Calculated properties

Task: estimate the PBE result for MoSi3C4 in Cm, #8.
Answer: a-axis lattice constant 20.83 Å, b lattice parameter 3.151 Å, lattice parameter c 5.524 Å, mass density 4.227 g/cm³, mean nearest-neighbor separation 1.910 Å and conventional unit cell angle β 98.44 degrees

Task: estimate the PBEsol result for ferruccite (sodium tetrafluoroborate).
Answer: a-axis lattice constant 6.829 Å, b lattice parameter 6.170 Å, lattice parameter c 6.835 Å, mass density 2.532 g/cm³ and mean nearest-neighbor separation 1.559 Å
In the lab, NaBF4 (Cmcm) shows a = 6.842, b = 6.272, c = 6.795 Å (293 K, synchrotron powder XRD, on the paper's own axes) and a density of 2.4 g/cm³ (ferruccite).

Task: estimate the PBEsol result for diniobium carbide in P-3m1, #164 (biaxial ε_∥ = -0.5%, (0001) plane).
Answer: a-axis lattice constant 3.095 Å, lattice parameter c 4.962 Å, mass density 7.982 g/cm³, mean nearest-neighbor separation 2.176 Å, minimum distance from C to its nearest neighbors 2.176 Å and longest C–X distance (X = first-shell neighbor) 2.176 Å
Measurements on unstrained Nb2C (Mo2C type, P-3m1) find a density of 7.85 g/cm³ (x-ray). Measurements on unstrained Nb2C (Mo2C type, pseudohexagonal, P-3m1) find a = 3.128, c = 4.974 Å.

Q: What does r²SCAN give for Hf3ZrO8 in Cmmm, #65 (pressure: 5 GPa)?
A: The a-axis lattice constant is 7.097 Å, the b lattice parameter is 10.04 Å, the lattice parameter c is 3.549 Å, the mass density is 9.915 g/cm³, the mean nearest-neighbor separation is 2.168 Å and the minimum distance from Zr to its nearest neighbors is 2.182 Å.

Task: estimate the PBE result for RbTl2Bi in Fm-3m, #225.
Answer: a-axis lattice constant 8.292 Å, mass density 8.193 g/cm³, mean nearest-neighbor separation 3.591 Å, minimum distance from Bi to its nearest neighbors 3.591 Å and longest Bi–X distance (X = first-shell neighbor) 3.591 Å

Q: What does PBEsol give for In5P3As2 in R3m, #160?
A: The a-axis lattice constant is 4.216 Å, the lattice parameter c is 51.65 Å, the mass density is 5.117 g/cm³ and the mean nearest-neighbor separation is 2.568 Å.

Task: estimate the PBE+D3(BJ) result for 2H-SnS2 in P-3m1 (at 3 GPa).
Answer: a-axis lattice constant 3.632 Å, lattice parameter c 5.480 Å, mass density 4.850 g/cm³, mean nearest-neighbor separation 2.564 Å, minimum distance from Sn to its nearest neighbors 2.564 Å and longest Sn–X distance (X = first-shell neighbor) 2.564 Å
Experiment gives SnS2 (CdI2 type, P-3m1) at ambient pressure a = 3.646, c = 5.88 Å. Experiment gives SnS2 (berndtite, P-3m1) at ambient pressure a density of 4.5 g/cm³ (synthetic).

Q: What does PBE give for Al4Ga3As7 in R3m, #160?
A: The a-axis lattice constant is 4.059 Å, the lattice parameter c is 69.56 Å, the mass density is 4.224 g/cm³, the mean nearest-neighbor separation is 2.484 Å, the minimum distance from Al to its nearest neighbors is 2.481 Å and the longest Al–X distance (X = first-shell neighbor) is 2.485 Å.

Q: What does r²SCAN give for HfZr3O8 in C2/m, #12 (pressure: 16 GPa)?
A: The a-axis lattice constant is 11.69 Å, the b lattice parameter is 3.526 Å, the lattice parameter c is 6.106 Å, the mass density is 7.772 g/cm³, the mean nearest-neighbor separation is 2.151 Å and the minimum distance from Hf to its nearest neighbors is 2.142 Å.

Task: estimate the r²SCAN result for PdAuAg6 in P4/mmm, #123.
Answer: a-axis lattice constant 4.081 Å, lattice parameter c 8.158 Å, mass density 11.62 g/cm³, mean nearest-neighbor separation 2.868 Å, minimum distance from Au to its nearest neighbors 2.885 Å and longest Au–X distance (X = first-shell neighbor) 2.907 Å

Q: What does PBE give for Sc2TaNbSe6 in R3, #146?
A: The a-axis lattice constant is 6.320 Å, the lattice parameter c is 19.59 Å, the mass density is 6.158 g/cm³, the mean nearest-neighbor separation is 2.655 Å, the minimum distance from Ta to its nearest neighbors is 2.646 Å and the longest Ta–X distance (X = first-shell neighbor) is 2.650 Å.

Q: What does PBE+D3(BJ) give for TiSnS4 in P3m1, #156 (uniaxially strained by -0.75% along [11-20])?
A: The a-axis lattice constant is 3.527 Å, the lattice parameter c is 11.50 Å, the mass density is 3.970 g/cm³, the mean nearest-neighbor separation is 2.491 Å, the minimum distance from Sn to its nearest neighbors is 2.540 Å and the longest Sn–X distance (X = first-shell neighbor) is 2.549 Å.

Task: estimate the PBEsol result for MnFeNi6 in Cmmm, #65.
Answer: a-axis lattice constant 6.999 Å, b lattice parameter 14.00 Å, lattice parameter c 3.502 Å, mass density 8.961 g/cm³, mean nearest-neighbor separation 2.458 Å and minimum distance from Mn to its nearest neighbors 2.469 Å

Q: What does r²SCAN give for ZrTi2O6 in C222, #21 (pressure: 1.5 GPa)?
A: The a-axis lattice constant is 5.733 Å, the b lattice parameter is 10.27 Å, the lattice parameter c is 6.426 Å, the mass density is 2.485 g/cm³, the mean nearest-neighbor separation is 1.817 Å and the mean distance d_avg of the 4 nearest atoms from the Ti site is 1.801 Å.
In the lab, ZrTi2O6 (srilankite, Pbcn) at ambient pressure shows a density of 4.77 g/cm³.

Q: What does PBEsol give for matlockite (PbFCl) in P4/nmm, #129 (pressure: 4 GPa)?
A: The a-axis lattice constant is 3.994 Å, the lattice parameter c is 7.020 Å, the mass density is 7.759 g/cm³, the mean nearest-neighbor separation is 2.659 Å, the minimum distance from Pb to its nearest neighbors is 2.488 Å and the longest Pb–X distance (X = first-shell neighbor) is 2.488 Å.
As measured, PbFCl (matlockite, P4/nmm) at ambient pressure has a = 4.09, c = 7.21 Å and a density of 7.12 g/cm³ (specific gravity).

Task: estimate the r²SCAN result for an ultrathin sheet of tantalum iridium telluride.
Answer: a-axis lattice constant 3.801 Å, b lattice parameter 12.60 Å, mean nearest-neighbor separation 2.698 Å, distance between the outermost atomic planes 3.989 Å, minimum distance from Te to its nearest neighbors 2.646 Å and longest Te–X distance (X = first-shell neighbor) 2.898 Å

Task: estimate the r2SCAN+rVV10 result for NbWMo2Se8 in P-6m2 (+1.5% uniaxial strain along [1-100]).
Answer: a-axis lattice constant 3.382 Å, lattice parameter c 26.02 Å, mass density 7.158 g/cm³, mean nearest-neighbor separation 2.549 Å, minimum distance from Mo to its nearest neighbors 2.538 Å and longest Mo–X distance (X = first-shell neighbor) 2.552 Å

Q: What does PBE give for Ba3Zr2S4Te3 in I4mm (at 2 GPa)?
A: The a-axis lattice constant is 5.057 Å, the lattice parameter c is 28.89 Å, the mass density is 4.968 g/cm³, the mean nearest-neighbor separation is 2.756 Å, the minimum distance from Zr to its nearest neighbors is 2.342 Å and the longest Zr–X distance (X = first-shell neighbor) is 2.723 Å.

Q: What does PBE+D3(BJ) give for Ga4SeS3 in P3m1, #156?
A: The a-axis lattice constant is 3.633 Å, the lattice parameter c is 15.54 Å, the mass density is 4.245 g/cm³, the mean nearest-neighbor separation is 2.375 Å, the minimum distance from S to its nearest neighbors is 2.353 Å and the longest S–X distance (X = first-shell neighbor) is 2.355 Å.

Q: What does PBEsol give for 8H-silicon carbide (biaxial ε_∥ = +1%, (0001) plane)?
A: The a-axis lattice constant is 3.112 Å, the lattice parameter c is 20.11 Å, the mass density is 3.159 g/cm³, the mean nearest-neighbor separation is 1.892 Å, the minimum distance from Si to its nearest neighbors is 1.891 Å and the longest Si–X distance (X = first-shell neighbor) is 1.902 Å.
When unstrained SiC (8H, P63mc) is measured, a = 3.079, c = 20.147 Å (300 K). When unstrained SiC (phase not stated) is measured, the density is 3200 kg/m³, or 3.2 g/cm³ (filament).

Q: What does r²SCAN give for NbW2MoSi8 in Cmmm, #65 (biaxial ε_∥ = +1.5%, (100) plane)?
A: The a-axis lattice constant is 4.539 Å, the b lattice parameter is 8.015 Å, the lattice parameter c is 9.255 Å, the mass density is 7.705 g/cm³, the mean nearest-neighbor separation is 2.628 Å and the minimum distance from Si to its nearest neighbors is 2.626 Å.

Q: What does PBE give for WS3 in P-421m (remark: doubtful)?
A: The a-axis lattice constant is 12.70 Å.

Task: estimate the PBE result for BaGaGeH in P3m1, #156.
Answer: a-axis lattice constant 4.374 Å, lattice parameter c 5.231 Å and mass density 5.378 g/cm³
When it is measured, a = 4.334, c = 5.189 Å (diffraction).

Task: estimate the PBEsol result for β-silver iodide.
Answer: a-axis lattice constant 4.560 Å, lattice parameter c 7.452 Å, mass density 5.810 g/cm³ and mean nearest-neighbor separation 2.792 Å
In the lab, it shows a = 4.592, c = 7.51 Å (wurtzite) and a density of 5.67 g/cm³ (β, wurtzite).

Task: estimate the PBEsol result for LaAgO3 in Pm-3m, #221.
Answer: a-axis lattice constant 4.032 Å, mass density 7.467 g/cm³ and mean nearest-neighbor separation 2.183 Å

Q: What does PBEsol give for Nb2Si3C5 in R3m, #160 (uniaxially strained by +1% along [0001])?
A: The a-axis lattice constant is 3.165 Å, the lattice parameter c is 41.02 Å, the mass density is 4.622 g/cm³, the mean nearest-neighbor separation is 1.942 Å, the minimum distance from C to its nearest neighbors is 1.893 Å and the longest C–X distance (X = first-shell neighbor) is 2.169 Å.

Task: estimate the PBE result for HfNi2Si2 in I4/mmm, #139.
Answer: a-axis lattice constant 3.753 Å, lattice parameter c 9.688 Å, mass density 8.570 g/cm³, mean nearest-neighbor separation 2.391 Å, minimum distance from Si to its nearest neighbors 2.266 Å and longest Si–X distance (X = first-shell neighbor) 2.304 Å

Task: estimate the PBEsol result for KSc2AgO4 in C2/m, #12.
Answer: a-axis lattice constant 12.47 Å, b lattice parameter 3.196 Å, lattice parameter c 5.538 Å, mass density 4.753 g/cm³, mean nearest-neighbor separation 2.137 Å and conventional unit cell angle β 107.7 degrees

Task: estimate the PBE result for SrZrPd4Ga4 in P4mm, #99 (biaxial ε_∥ = -1.5%, (001) plane).
Answer: a-axis lattice constant 4.121 Å, lattice parameter c 11.03 Å, mass density 7.835 g/cm³, mean nearest-neighbor separation 2.621 Å, minimum distance from Sr to its nearest neighbors 3.180 Å and longest Sr–X distance (X = first-shell neighbor) 3.560 Å

Q: What does r²SCAN give for SiGe in Ama2, #40 (uniaxially strained by +1.6% along [100])?
A: The a-axis lattice constant is 3.987 Å, the b lattice parameter is 11.03 Å, the lattice parameter c is 7.841 Å, the mass density is 3.881 g/cm³, the mean nearest-neighbor separation is 2.383 Å and the minimum distance from Si to its nearest neighbors is 2.365 Å.

Q: What does PBE+D3(BJ) give for NbSnS2Se2 in P2/m, #10 (biaxial ε_∥ = -1.6%, (100) plane)?
A: The a-axis lattice constant is 5.848 Å, the b lattice parameter is 3.523 Å, the lattice parameter c is 6.430 Å, the mass density is 5.436 g/cm³, the mean nearest-neighbor separation is 2.527 Å and the minimum distance from Sn to its nearest neighbors is 2.592 Å.

Q: What does PBEsol give for TaWN2 in P-6m2?
A: The a-axis lattice constant is 2.887 Å, the lattice parameter c is 5.743 Å, the mass density is 15.73 g/cm³, the mean nearest-neighbor separation is 2.194 Å, the minimum distance from N to its nearest neighbors is 2.188 Å and the longest N–X distance (X = first-shell neighbor) is 2.212 Å.